Q: What does HSE06 give for Ag2GeS2Te in Cmc21 ([010], [001] shear strain component = +1.5%)?
A: The calculated smallest direct gap is 1.424 eV, the energy relative to the unstrained cell is 0.282 meV/atom and the shear stress is 0.237 GPa.

Q: What does HSE06 give for Sr6STeSe4 in C2/m (constrained to the Ba6STeSe4 lattice)?
A: The calculated smallest direct gap is 3.043 eV.

Task: estimate the HSE06 result for Sc3AlO6 in P-3m1.
Answer: calculated smallest direct gap 5.064 eV

Q: What does HSE06 give for GaIn4As5 in Cm?
A: The calculated smallest direct gap is 0.504 eV.
In experiments on In0.8Ga0.2As (alloy, zinc blende, F-43m), the band gap is 0.56 eV (film, 77 K, photoluminescence).